With DFT-PBEsol, we obtain for orthorhombic ordered Ga₀.₇₅Al₀.₂₅P₀.₅Sb₀.₅ (Pmm2, orthorhombic) (on the lattice of Ga3AlAs2Sb2) (remark: doubtful: the gap is so narrow that the bands may be crossed or inverted) a theoretical direct gap Eg,dir of 0.053 eV. With WC, we obtain for CsAuSe (Cmcm) (+2.25% biaxial strain in the (001) plane) a theoretical direct gap Eg,dir of 1.837 eV. With r2SCAN+D3(BJ), we obtain for SnSi4C5 (R3m) a theoretical direct gap Eg,dir of 2.842 eV. With PBE0+D3(BJ)-ATM, we obtain for tetragonal ScMgKN₂ (P-4m2, tetragonal) (+2.4% uniaxial strain along [001], other dimensions held) a theoretical direct gap Eg,dir of 4.079 eV. With DFT-PBE, we obtain for KLaF4 (P-6m2) a theoretical direct gap Eg,dir of 4.630 eV. Calculations on AlGaAs2 (P-4m2) with HSE06@PBE yield a theoretical direct gap Eg,dir of 1.886 eV. Experiment gives unstrained Ta2O5 (Amm2) a band gap of 4.0 eV (powder, diffuse reflectance). Calculations on orthorhombic Ta₂O₅ (Pmm2, orthorhombic) (-2% biaxial strain in the (001) plane) with DFT (r2SCAN) yield a theoretical direct gap Eg,dir of 3.184 eV. With HSE06@PBE, we obtain for monoclinic ZnN₄H₈Br₂ (C2/m, monoclinic) a theoretical direct gap Eg,dir of 5.835 eV. Calculations on tetragonal ordered LiBa₀.₅Sr₀.₅F₃ (P4/mmm, tetragonal) with PBE0@PBE yield a theoretical direct gap Eg,dir of 9.793 eV. With DFT-PBE, we obtain for HgF2 (Fm-3m) a theoretical direct gap Eg,dir of 0.828 eV. Calculations on monoclinic LiSbO₂ (C2/c, monoclinic) with DFT-PBE yield a theoretical direct gap Eg,dir of 2.041 eV. Experiment gives Mg0.25Zn0.75Te (alloy, F-43m) a band gap of 2.4 eV (UV-vis-NIR transmittance). Calculations on orthorhombic ordered Mg₀.₂₅Zn₀.₇₅Te (Pmm2, orthorhombic) with PBEsol+D3 yield a theoretical direct gap Eg,dir of 1.199 eV. Calculations on monoclinic CaCH₂O₃Cl (C2/m, monoclinic) with DFT (r2SCAN) yield a theoretical direct gap Eg,dir of 4.086 eV. Experiment gives Bi2Cs3Br9 (P-3m1) an optical gap of 2.58 eV (layered vacancy-ordered triple perovskite, powder, 300 K, diffuse reflectance). Calculations on trigonal Bi₂Cs₃Br₉ with HSE06@PBE yield a theoretical direct gap Eg,dir of 3.133 eV. With HSE06@PBE, we obtain for an atomically thin sheet of W₃S₅Se (+2.25% uniaxial strain along a shortest lattice vector) a theoretical direct gap Eg,dir of 2.205 eV. As measured, unstrained Se (P3221) has a smallest direct gap of 1.95 eV (at an unstated temperature). With GLLB-SC, we obtain for trigonal Se (-1.5% uniaxial strain along [11-20]) a theoretical direct gap Eg,dir of 1.620 eV. Calculations on orthorhombic ordered MgHf₀.₅Zr₀.₅O₃ (Amm2, orthorhombic) (at 12 GPa) with DFT (LDA) yield a theoretical direct gap Eg,dir of 2.069 eV. With PBE+D3(BJ), we obtain for trigonal Mg₂AsCl (P3m1, trigonal) (-2.4% biaxial strain in the (0001) plane) a theoretical direct gap Eg,dir of 1.145 eV. With HSE06@PBE, we obtain for monoclinic BiTl₆SbO₆ (Cm, monoclinic) a theoretical direct gap Eg,dir of 2.264 eV. With HSE06@PBE, we obtain for an atomically thin sheet of ZrSSe (+2% biaxial strain in its plane) a theoretical direct gap Eg,dir of 2.382 eV. With DFT (r2SCAN), we obtain for orthorhombic ordered Cd₀.₂₅Zn₀.₅Hg₀.₂₅Se₀.₅Te₀.₅ (Cmm2, orthorhombic) (+4.5% shear strain between [010] and [100]) a theoretical direct gap Eg,dir of 0.544 eV. With DFT-PBE, we obtain for a sheet of SnO (-1% biaxial strain in its plane) a theoretical direct gap Eg,dir of 3.215 eV. Calculations on tetragonal Rb₂FBr (P4/mbm, tetragonal) (at 2 GPa) with LDA+SOC yield a theoretical direct gap Eg,dir of 3.522 eV. Calculations on orthorhombic TlAsI₄ (Cmmm, orthorhombic) (on the lattice of TlSbI4) with revPBE+D3(BJ) yield a theoretical direct gap Eg,dir of 0.662 eV.